At the rSCAN level, hexagonal GST147 (remark: doubtful: the gap is so narrow that the bands may be crossed or inverted) shows a calculated minimum vertical band gap of 0.138 eV.

At the DFT-PBE level, o-hafnium(IV) oxide [Pca2$_1$] (biaxially strained by -1.5% in the (001) plane) shows a calculated minimum vertical band gap of 4.655 eV. Measurements on unstrained HfO2 (phase not stated) find a smallest direct gap of 5.9 eV.

At the DFT-r2SCAN level, Sr$_2$FeH$_6$ [Fm$\bar{3}$m] shows a calculated minimum vertical band gap of 1.883 eV.

According to PBE0@PBE, Ge2Bi2S2Te3 [Cm] has a calculated minimum vertical band gap of 1.728 eV.

At the PW91 level, ScAlN2 [P3m1] (at 4 GPa) shows a calculated minimum vertical band gap of 3.224 eV.

According to DFT-PBE, aluminium nitride (-3% [11$\bar{2}$0] uniaxial strain) has a calculated minimum vertical band gap of 4.180 eV. In the lab, unstrained AlN (wurtzite, P63mc) shows a band gap of 6.2 eV (300 K, direct).

According to DFT-PBEsol, gallium monoarsenide (biaxially strained by -1% in the (110) plane) has a calculated minimum vertical band gap of 0.481 eV. Experiment gives unstrained GaAs (cubic, F-43m) a band gap of 1.42 eV (direct).

According to DFT-HSE06, SnCO$_4$ [C2] (external pressure of 7.5 GPa) has a calculated minimum vertical band gap of 3.031 eV.

According to HSEsol, ordered In$_{0.5}$Al$_{0.5}$N [P3m1] has a calculated minimum vertical band gap of 2.048 eV. As measured, In0.5Al0.5N (alloy, wurtzite, P63mc) has an optical gap of 2.56 eV (film, sputtered on sapphire, degenerate n-type 10^20-10^21 cm-3, Burstein-Moss shifted).

At the DFT (LDA) level, cubic double perovskite MgSr$_2$TeO$_6$ shows a calculated minimum vertical band gap of 2.503 eV.

According to GW (G₀W₀@PBE), rutile magnesium difluoride (uniaxial ε_[110] = +1.6%, ε$_⊥$ = 0) has a calculated minimum vertical band gap of 11.01 eV. In the lab, unstrained MgF2 (P42/mnm) shows a band gap of 12.4 eV (reflectance).

According to HSEsol, a sheet of Hf2TiSnS8 (+1.5% uniaxial strain in its plane, at right angles to a shortest lattice vector) has a calculated minimum vertical band gap of 1.740 eV.